First-principles data

- monoclinic NbTaO5 (space group Pm, No. 6), +1.2% isotropic strain within the (001) plane: PET-OMAD-S (machine-learned potential) V/N 14 Å³/atom
- tetragonal GaPSe4 (space group I-4, No. 82), -3.6% isotropic strain within the (001) plane: GGA-PBE V/N 27 Å³/atom
- hcp Re, under an applied pressure of 15 GPa: GGA-PBE V/N 14 Å³/atom [lab value: Re (P63/mmc) at ambient pressure: volume 14.71 Å³/atom (diffraction)]
- hexagonal ordered Nb0.5Ta0.5N (space group P-6m2, No. 187), P-6m2-type order, 62% pairs of dissimilar atoms: PET-MAD-S 1.6 (machine-learned potential) V/N 11 Å³/atom
- Pd2Pt3 (space group R-3m): GGA-PBE V/N 15 Å³/atom
- cubic perovskite HgCsF3 (space group Pm-3m, No. 221), +1.2% isotropic strain within the (001) plane: RPBE V/N 22 Å³/atom [lab value: unstrained HgCsF3 (Pm-3m): volume 19.09 Å³/atom (diffraction)]
- PbO (space group Pmn21): r2SCAN+rVV10 V/N 19 Å³/atom [lab value: PbO (P4/nmm): volume 19.65 Å³/atom (30 K, diffraction)]
- orthorhombic ordered Ba0.5Sr0.5ZrO3 (space group Amm2, No. 38), +1.6% isotropic strain within the (100) plane: GGA-PBE V/N 15 Å³/atom
- trigonal Mg3S2Te (space group P3m1, No. 156): r²SCAN V/N 26 Å³/atom
- CuPt-ordered InP0.5As0.5 (space group R3m, No. 160): GFN1-xTB (tight binding) V/N 27 Å³/atom
- Cu2NiSn (space group F-43m): GGA-PBE V/N 14 Å³/atom [lab value: Cu2NiSn (Fm-3m): volume 13.26 Å³/atom (diffraction)]
- rock-salt PbS, uniaxially strained by -1.5% along [001]: GGA-PBE V/N 27 Å³/atom [lab value: unstrained PbS (Fm-3m): volume 25.86 Å³/atom (120 K, diffraction)]